First-principles data

formula & symmetry & system & method & remark & calculated band-gap energy [eV] & lab value \\
\hline
Al$_5$CoPdSr & Imm2 & - & HLE17 & - & 0.00 & - \\
FeIO & P2/c & - & rVV10+SOC & doubtful: the gap is so narrow that the bands may be crossed or inverted & 0.05 & - \\
O$_2$Se & P4$_2$/mbc & uniaxial ε_[100] = -3.6%, ε$_⊥$ = 0 & PBE0 & - & 5.67 & - \\
ε-Bi2O3 & Pccn & -2.4% biaxial strain in the (001) plane & DFT-LDA & - & 2.08 & unstrained Bi2O3 (β): band gap = 2.75 eV (powder, particles about 150 nm) \\
CCoCrFeY & Pmmm & (001) in-plane biaxial strain of -1.5% & DFT-LDA & - & 0.00 & - \\
CrN$_3$NbZr & I4mm & - & HSE06 hybrid DFT & - & 0.00 & - \\
CsHTe & P21/m & at 0.5 GPa & DD-r2SCANH & - & 3.79 & - \\
CoI3 & C2/m & +0.8% uniaxial strain along [010] & HSE06 hybrid DFT & - & 1.61 & - \\
Ba$_2$FeO$_6$Pb & Fm-3m & - & LDA+SOC & not the ground state & 0.00 & - \\
Ag$_3$NbSe$_2$Te$_2$ & Fmm2 & in the unit cell of K$_3$NbSe$_2$Te$_2$ & optB88-vdW & - & 1.06 & - \\
CrN$_4$Ti$_4$ & I4/m & (001) in-plane biaxial strain of +2.4% & HISS & - & 0.00 & - \\
AlTlCs2Cl6 & Fm-3m & biaxially strained by +0.75% in the (111) plane & DD-PBE0 & - & 6.04 & - \\
Pt$_3$S$_8$Sn & C2/m & (100) in-plane biaxial strain of +2.4% & PBE0 & - & 1.77 & - \\
ordered GeSe$_{0.5}$Te$_{0.5}$ & Cm & biaxially strained by +3% in the (001) plane, cell otherwise fixed & EV93 & - & 0.59 & - \\
MnPd$_5$Sb & P4/mmm & - & HSE06 hybrid DFT & - & 0.00 & - \\
AlO$_6$ScZn$_3$ & R3m & biaxially strained by -2.25% in the (11-20) plane, cell otherwise fixed & AM05 & - & 2.40 & - \\
CoRh$_2$W & Ama2 & - & HSE12 & - & 0.00 & - \\
As$_2$CuNa$_2$Ni & P-6m2 & - & PBEsol+DMFT & - & 0.00 & - \\
AlBiSe & Pnma & - & GW (G0W0@HSE06) & - & 1.34 & - \\
Al$_5$Ni$_4$Ti & P4/mmm & - & optB88-vdW & - & 0.00 & - \\
SbSe$_2$ & Pa-3 & - & HSE06+D3(BJ) & - & 0.00 & - \\
α-GeSe & - & (001) in-plane biaxial strain of -1.5% & PBEsol0 & - & 1.94 & unstrained GeSe (Pnma): band gap = 1.2 eV (optical) \\
Be$_2$Cd$_3$SSe$_4$ & I-4m2 & (001) in-plane biaxial strain of -3% & evGW0@r2SCAN & - & 2.00 & - \\
Ca$_3$Pt$_4$Sc & P4/mmm & - & mBEEF & - & 0.00 & - \\
CsLiOsO4 & I-4 & - & BLYP & - & 0.85 & - \\
B$_2$Ge$_2$H$_{12}$N$_2$ & P2$_1$/c & - & HSE06 hybrid DFT & - & 5.06 & - \\
Pt2Al & Pnma & +2.4% biaxial strain in the (010) plane, other dimensions held & optPBE-vdW & - & 0.00 & - \\
Hg$_4$Mg$_2$SSe$_5$ & P3m1 & (0001) in-plane biaxial strain of -2% & HSE06 hybrid DFT & - & 0.43 & - \\
ordered Mg$_{1.5}$Zn$_{0.5}$InPN$_4$ & P1 & in the unit cell of Mg$_3$ZnGa$_2$P$_2$N$_8$ & HSE06 hybrid DFT & - & 3.71 & - \\
Cr$_5$RbS$_8$ & C2/m & - & HSE06 hybrid DFT & - & 1.69 & - \\
GeSe$_2$ & I-42d & (110) in-plane biaxial strain of -1% & HISS & - & 2.98 & unstrained GeSe2 (amorphous): optical gap = 2.1 eV (298 K) \\
Mo$_2$ReTe$_8$V & Imm2 & (010) in-plane biaxial strain of +1% & HSE06 hybrid DFT & - & 0.78 & - \\